DFT-r2SCAN run on Pt9Ni10H2(0001) surface (space group R-3m) finished: surface energy γ = 1.12 J m-2
a fit to the RPA's screening (on r2SCAN's bands) run on betaII-VLi3O4 finished: inverse screening length μ = 1.35 Å⁻¹
DFT-PBEsol run on CuCsTeS7 (space group P21) finished: enthalpy of formation = -0.21 eV atom⁻¹
r2SCAN+U run on FeAgO3 (space group Pnma) finished: shear modulus = 66 GPa, Young's modulus (Y) = 171 GPa
r2SCAN+rVV10 run on K2SbOF5(10-12) surface (space group P31) finished: surface energy γ = 0.31 J m-2
DFT-HSE06 run on 2H-TaTe2 (space group P63/mmc) finished: computed bandgap = 0.33 eV; vs experimental value: TaTe2 (C2/m): band gap 0 eV (metallic, no gap)
DFT-r2SCAN run on Ba4Sm2Cu5NbO14 (space group P4/mbm) finished: theoretical density = 6.76 g/cm3, formation energy with respect to competing phases = -2 meV/atom, DOS(E_F) = 0.08 per eV per atom
the study of doping limits (r2SCAN, against HSE06's band edges) run on InNaS2 (space group R-3m) finished: p-type doping limit relative to the valence band maximum = 0.56 eV, E_C − E_F at the n-type doping limit = 0.18 eV, higher of the two doping limits, each measured into the gap from its band edge = 0.56 eV
r2SCAN+rVV10 run on Tl2Si2O7 (space group C2/m) finished: incompressibility = 145 GPa
DFT-r2SCAN run on Ga2Rh2NiMn (space group Immm) finished: magnetic moment per atom = 0.83 μ_B/atom
DFT-r2SCAN run on NiYSi (space group I41md) finished: volume per atom = 18.0 Å³ per atom
DFT-HSE06 run on Zn4B6O13 (space group I-43m) finished: electron complexity factor (HSE06) = 1, minimum eigenvalue of the electron effective mass tensor at the HSE06 level = 0.67 m_e, HSE06 conduction-band effective mass in the heavy-mass direction = 0.67 m_e, assured HSE06 conduction-band complexity factor = 1, assured electron density-of-states effective mass (HSE06) = 0.65 m_e, minimum direct CB1–CB2 splitting near the CBM (HSE06, up to 5 eV) = 3.83 eV